DFT results

AlB2N3 (space group Cm), -1% uniaxial deformation along [100] by hybrid DFT (HSE06) => calculated smallest direct gap 4.667 eV
Cd2PCl2 (space group C2/m) by WC => calculated smallest direct gap 2.323 eV
SnPtSeS2 (space group C2/m), -0.75% (010) biaxial strain by optB88-vdW => calculated smallest direct gap 0.925 eV
Cd2K2OSe2 (space group C2/m) by DFT (r2SCAN) => calculated smallest direct gap 1.847 eV
SeOF2 (space group Pca2_1) by DD-RSH-CAM => calculated smallest direct gap 8.163 eV
Al3In2Sb5 (space group R3m) by DFT-LDA => calculated smallest direct gap 0.479 eV
AlIn2Y2N5 (space group R-3m) by MGGAC => calculated smallest direct gap 2.458 eV
MgCdTe2 (space group Pmm2) by hybrid DFT (HSE06) => calculated smallest direct gap 2.257 eV
SrCaNI (space group P-3m1) by DFT-LDA => calculated smallest direct gap 2.039 eV
AlBN2 (space group R3m), under 3 GPa pressure by AM05 => calculated smallest direct gap 3.626 eV
SnSrP2O8 (space group P-3) by HISS+SOC => calculated smallest direct gap 7.564 eV, hole mass (harmonic mean over directions) 1.811 m_e, shear modulus (Hill average) 33.17 GPa, Young's modulus (Hill average) 81.84 GPa, elastic constant C11 106.5 GPa, elastic constant C12 9.45 GPa
AlGaPSb (space group P-4m2), under 4.5 GPa pressure by hybrid DFT (HSE06) => calculated smallest direct gap 1.048 eV
Zn2BaO3 (space group Immm) by hybrid DFT (HSE06) => calculated smallest direct gap 3.677 eV
Mg2AlNbO6 (space group I4/m) by DFT (PBEsol) => calculated smallest direct gap 3.370 eV
AlTlHgSeTe3 (space group P1) by HSEsol => calculated smallest direct gap 1.109 eV
Sn2F3Br (space group Cmcm) by r2SCAN+rVV10 => calculated smallest direct gap 2.869 eV
SiGe (space group P4_322), [001] axis strained by +2.4%, remaining dimensions unchanged by GFN1-xTB (tight binding) => calculated smallest direct gap 0.333 eV
SbO2 (space group C2/m) by HSE06+D3(BJ) => calculated smallest direct gap 3.388 eV [observed: SbO2 (Pna21): band gap 3.26 eV (powder, UV-vis absorption at room temperature)]
SnCaF6 (space group P312), under 8 GPa pressure by DD-RSH-CAM => calculated smallest direct gap 12.58 eV
BiMgTlBr6 (space group P312) by WC => calculated smallest direct gap 3.104 eV
InAuCs2H6 (space group Cm) by hybrid DFT (HSE06) => calculated smallest direct gap 4.902 eV, hole mass (harmonic mean over directions) 1.553 m_e, shear modulus (Hill average) 3.50 GPa, Young's modulus (Hill average) 9.04 GPa, Poisson's ratio (Hill average) 0.292, longitudinal speed of sound in a polycrystal 1.692 km/s
wurtzite MgTe (space group P6_3mc), shear strain of +1.5% between the [11-20] and [0001] directions by M06-HF => calculated smallest direct gap 7.484 eV [observed: unstrained MgTe (β, wurtzite, P63mc): band gap 3.49 eV (direct)]
BiSeBr (space group R3m) by SOGGA => calculated smallest direct gap 1.226 eV [observed: BiSeBr (Pnma): smallest direct gap 1.54 eV (film, room-temperature photoluminescence peak)]
PbSr2O4 (space group Pbam) by r2SCAN0+SOC => calculated smallest direct gap 3.770 eV [observed: optical gap 1.75 eV (roughly, at room temperature, by diffuse reflectance, on a powder)]